{"compound": "NaBeSb", "space_group": "P63/mmc", "method": "HSE06 hybrid DFT", "calculated band gap [eV]": 1.48}
{"compound": "(10-10)-oriented Pb3CuHf5 surface", "space_group": "P63/mcm", "method": "r2SCAN meta-GGA", "remark": "on (10−10), next to Hf", "energy of H2O's fragments side by side in r2SCAN [eV]": -2.00}
{"compound": "CuYCaAs2", "space_group": "P63mc", "method": "r2SCAN meta-GGA", "density [g/cm³]": 5.20, "energy above competing phases [meV/atom]": 25, "cohesive energy [eV/atom]": 4.44, "states at Fermi level [per eV per atom]": 0.02}
{"compound": "Ga2BaSb2", "space_group": "Pnma", "system": "Fe at an interstitial site", "method": "the study of a defect (r2SCAN+rVV10, against HSE06's band edges)", "defect's formation energy in mid-gap, under the growth that favours it [eV]": 1.70, "interstitial's formation energy in mid-gap, from its element [eV]": 1.62}
{"compound": "CsCl-type GaRu", "method": "r2SCAN meta-GGA", "shear modulus [GPa]": 103, "Young's modulus [GPa]": 269}
{"compound": "VNi", "space_group": "P4/mmm", "method": "r2SCAN meta-GGA", "density [g/cm³]": 7.82, "energy above competing phases [meV/atom]": 20, "states at Fermi level [per eV per atom]": 0.87}
{"compound": "Hf2AuAl3", "space_group": "R-3m", "system": "(11-20) surface", "method": "r2SCAN meta-GGA", "work function [eV]": 4.37}
{"compound": "double perovskite Ca2MnReO6", "space_group": "P21/c", "method": "HSE06 hybrid DFT", "calculated band gap [eV]": 1.40}
{"compound": "GaAgTe2", "space_group": "P-4m2", "system": "neutral Ag vacancy", "method": "r2SCAN+rVV10", "change of the net moment by a vacancy [μB]": 0.00}
{"compound": "MnPSe3", "space_group": "R-3", "method": "HSE06 hybrid DFT", "calculated band gap [eV]": 2.42, "lab value": "band gap 2.27 eV (rhombohedral van der Waals layered, optical absorption)"}
{"compound": "(110)-oriented Ga2Cu2Te3S surface", "space_group": "C2", "method": "r2SCAN meta-GGA", "surface energy [J/m²]": 0.39}
{"compound": "Ag2GeTeO6", "space_group": "R3", "method": "r2SCAN meta-GGA", "density [g/cm³]": 6.60, "energy above competing phases [meV/atom]": -7, "cohesive energy [eV/atom]": 3.92}
{"compound": "CuLaS2", "space_group": "P21/c", "method": "r2SCAN meta-GGA", "volume [Å³ per atom]": 20.8, "lab value": "volume 20.86 Å³/atom (diffraction)"}
{"compound": "InNi2La", "space_group": "Pmma", "method": "r2SCAN meta-GGA", "net magnetic moment [μB per atom]": 0.00}
{"compound": "Th2C2Te", "space_group": "C2/c", "method": "HSE06 hybrid DFT", "calculated band gap [eV]": 0.00}
{"compound": "V3LaBa3O12", "space_group": "Cm", "method": "G₀W₀@r2SCAN", "calculated band gap by G0W0 [eV]": 5.84}
{"compound": "CrSiF6", "space_group": "P-1", "method": "r2SCAN+U", "formation energy [eV per atom]": -3.16}
{"compound": "Cd12CoAs23", "space_group": "P1", "method": "r2SCAN+rVV10", "density [g/cm³]": 5.85, "energy above competing phases [meV/atom]": 89, "cohesive energy [eV/atom]": 2.60}
{"compound": "Cu3AsSeS3", "space_group": "Cm", "method": "HSE06 hybrid DFT", "calculated band gap [eV]": 0.91}
{"compound": "Sc2Co3Si", "space_group": "P63/mmc", "system": "no spin", "method": "r2SCAN+rVV10", "density [g/cm³]": 6.19, "cohesive energy [eV/atom]": 5.19, "states at Fermi level [per eV per atom]": 0.719}
{"compound": "La2NHCl2", "space_group": "Ibam", "method": "HSE06 hybrid DFT", "formation energy [eV per atom]": -1.97}
{"compound": "TaHf15C8N8", "space_group": "P1", "method": "r2SCAN meta-GGA", "formation energy [eV per atom]": -1.52}
{"compound": "Sn7Au12Rb2", "space_group": "P-3", "method": "r2SCAN meta-GGA", "bulk modulus [GPa]": 70}
{"compound": "Ti4MgN5", "space_group": "R-3m", "system": "neutral N vacancy, N-rich", "method": "r2SCAN meta-GGA", "formation energy [eV]": 2.85}
{"compound": "(111)-oriented Be15Ni8Hf6 surface", "space_group": "Fm-3m", "system": "no spin", "method": "GGA-PBEsol", "surface energy [J/m²]": 2.53}
{"compound": "TlAl7Si16O48", "space_group": "P1", "method": "r2SCAN+rVV10", "calculated band gap [eV]": 3.47}
{"compound": "(110)-oriented VNb surface", "space_group": "Pm-3m", "method": "r2SCAN meta-GGA", "adsorption energy of O by r2SCAN [eV]": -2.712}
{"compound": "YCu3AgBe", "space_group": "R3m", "method": "r2SCAN meta-GGA", "bulk modulus [GPa]": 118}
{"compound": "Hf2ZrAs", "space_group": "P42/n", "method": "r2SCAN meta-GGA", "bulk modulus [GPa]": 135}
{"compound": "(211)-oriented Mo surface", "space_group": "Pm-3n", "method": "r2SCAN+rVV10", "surface energy [J/m²]": 3.58, "lab value": "Mo (phase not stated): mean surface energy 2.63 J/m² (at melting point, in vacuum, zero creep)"}
{"compound": "SbAsSe3", "space_group": "Pnma", "method": "HSE06+D3", "volume [Å³ per atom]": 24.1}
{"compound": "(231)-oriented Au4Sc surface", "space_group": "I4/m", "method": "r2SCAN meta-GGA", "work function [eV]": 4.63}